Calculated properties

- BaCu3O4 (space group Cmmm, orthorhombic): r2SCAN meta-GGA unit-cell parameter a 5.507 Å, cell length b 10.97 Å, unit-cell edge length c 3.954 Å, mass per unit volume 5.447 g/cm³, mean nearest-neighbour distance 2.029 Å, average distance from Ba to its 8 nearest neighbors 2.809 Å [experiment: a = 5.54, b = 10.97, c = 3.94 Å (diffraction, on the paper's own axes)]
- c-BN: r2SCAN meta-GGA median of the optical transition energies 13.00 eV